Task: estimate the optB86b-vdW result for CeNi2Al3 (P6/mmm, hexagonal).
Answer: atomic volume 16.1 Å³ per atom

Q: What does rev-vdW-DF2 give for B3 beryllium selenide?
A: The atomic volume is 17.2 Å³ per atom.

Task: estimate the B3LYP result for IrSb3 (Im-3).
Answer: atomic volume 26.3 Å³ per atom
When it is measured, the volume is 24.73 Å³/atom (diffraction).

Q: What does HSE06 give for AlI3 (aluminum iodide) (P21/c, monoclinic)?
A: The atomic volume is 53.0 Å³ per atom.
In the lab, it shows a volume of 41.17 Å³/atom (diffraction).

Task: estimate the RPBE result for P-phase sodium niobate (Pbcm, orthorhombic).
Answer: atomic volume 12.8 Å³ per atom
In the lab, it shows a volume of 11.89 Å³/atom (diffraction).

Q: What does OFR2 give for chalcostibite copper antimony disulfide?
A: The atomic volume is 20.4 Å³ per atom.
Experiment gives it a volume of 20.69 Å³/atom (diffraction).

Task: estimate the LAK result for hexagonal niobium disilicide.
Answer: atomic volume 14.8 Å³ per atom
Experiment gives it a volume of 14.60 Å³/atom (diffraction).

Task: estimate the HSE06 result for hexagonal sodium antimonide (P63/mmc, hexagonal).
Answer: atomic volume 29.3 Å³ per atom
Measurements on it find a volume of 29.48 Å³/atom (diffraction).

Task: estimate the BLYP result for EuIn2As2 (P63/mmc).
Answer: atomic volume 30.6 Å³ per atom
As measured, it has a volume of 27.42 Å³/atom (90 K, diffraction).

Task: estimate the r²SCAN result for monoclinic Cu6Sn5.
Answer: atomic volume 17.7 Å³ per atom
Measurements on it find a volume of 17.78 Å³/atom (diffraction).

Q: What does r2SCAN+D3 give for Gd2CuO4 (I4/mmm)?
A: The atomic volume is 12.6 Å³ per atom.
As measured, it has a volume of 12.75 Å³/atom (diffraction).

Q: What does revPBE+D3 give for cubic zirconium tungstate (P213, cubic) (remark: D3 may have made this false)?
A: The atomic volume is 18.0 Å³ per atom.
When it is measured, the volume is 17.44 Å³/atom (diffraction).

Q: What does HSE06 give for yellow-phase CsSnI3 (Pnma)?
A: The atomic volume is 45.9 Å³ per atom.
Experimentally, it has a volume of 43.59 Å³/atom (300 K, diffraction).

Task: estimate the PBE+D3 result for CdCl2-type nickel iodide.
Answer: atomic volume 27.6 Å³ per atom

Q: What does vdW-DF3-opt2 give for bertrandite Be4Si2O7(OH)2?
A: The atomic volume is 8.9 Å³ per atom.
As measured, it has a volume of 8.94 Å³/atom (diffraction).

Q: What does rVV10 give for sylvanite AgAuTe4?
A: The atomic volume is 29.9 Å³ per atom.
Experimentally, AgAuTe4 (P2/c) has a volume of 27.81 Å³/atom (diffraction).

Task: estimate the OFR2 result for C40 chromium disilicide (P6222, hexagonal).
Answer: atomic volume 11.6 Å³ per atom
As measured, CrSi2 (P6222) has a volume of 12.02 Å³/atom (diffraction).

Task: estimate the rVV10 result for Cr2SiO4 (Fddd).
Answer: atomic volume 11.1 Å³ per atom
When Cr2SiO4 (Fddd) is measured, the volume is 10.89 Å³/atom (diffraction).

Q: What does HSE06+D3 give for hexagonal rhenium diboride?
A: The atomic volume is 8.8 Å³ per atom.
In experiments on it, the volume is 9.08 Å³/atom (diffraction).

Q: What does revPBE give for α-lithium metaborate?
A: The atomic volume is 10.4 Å³ per atom.
In the lab, it shows a volume of 9.26 Å³/atom (diffraction).

Q: What does B3LYP give for ScNi (Pm-3m, cubic)?
A: The atomic volume is 16.0 Å³ per atom.
Experimentally, it has a volume of 15.94 Å³/atom (diffraction).

Q: What does r²SCAN give for WOF4 (tungsten oxytetrafluoride) (P-1, triclinic)?
A: The atomic volume is 14.8 Å³ per atom.
When WOF4 (C2/m) is measured, the volume is 14.86 Å³/atom (diffraction).

Q: What does PBE+D3 give for C15 GdFe2 (Fd-3m)?
A: The atomic volume is 15.3 Å³ per atom.

Task: estimate the LAK result for FeTe2O5Br (P21/c, monoclinic).
Answer: atomic volume 17.7 Å³ per atom
As measured, it has a volume of 16.67 Å³/atom (291 K, diffraction).

Task: estimate the PBE result for zircon-type ytterbium orthovanadate.
Answer: atomic volume 13.4 Å³ per atom
Measurements on it find a volume of 12.87 Å³/atom (diffraction).

Q: What does r2SCAN+D4 give for HfRh (Pm-3m, cubic)?
A: The atomic volume is 17.1 Å³ per atom.
Measurements on HfRh (Pm-3m) find a volume of 16.80 Å³/atom (diffraction).

Task: estimate the RPBE result for LuIr2 (Fd-3m).
Answer: atomic volume 18.0 Å³ per atom
As measured, it has a volume of 17.25 Å³/atom (diffraction).

Q: What does r2SCANh give for antifluorite sodium oxide?
A: The atomic volume is 13.7 Å³ per atom.
As measured, it has a volume of 14.25 Å³/atom (diffraction).

Q: What does BLYP give for delta-titanium hydride?
A: The atomic volume is 7.5 Å³ per atom.
Measurements on it find a volume of 7.25 Å³/atom (diffraction).

Q: What does PET-OMat (a learned potential that was trained on PBE), at its own relaxed structure and not DFT's give for Na2O2 (sodium peroxide) (P-62m, hexagonal)?
A: The atomic volume is 12.8 Å³ per atom.
As measured, it has a volume of 12.40 Å³/atom (diffraction).

Task: estimate the PBE+D3 result for A-type lanthanum oxide.
Answer: atomic volume 16.3 Å³ per atom
When La2O3 (Ia-3) is measured, the volume is 18.62 Å³/atom (diffraction).

Task: estimate the PBEsol result for B2 MgAg (Pm-3m).
Answer: atomic volume 17.7 Å³ per atom
Measurements on it find a volume of 17.64 Å³/atom (diffraction).